Simulation summary

* MnWO4 in P2/c: CHGNet 0.3.0 (machine-learned potential) volume per atom 12.2 A^3/atom [expt.: volume 11.58 Å³/atom (diffraction)]
* Y2Ni3ZnGe4 in P-4m2, at 4 GPa: GGA-PBEsol volume per atom 15.5 A^3/atom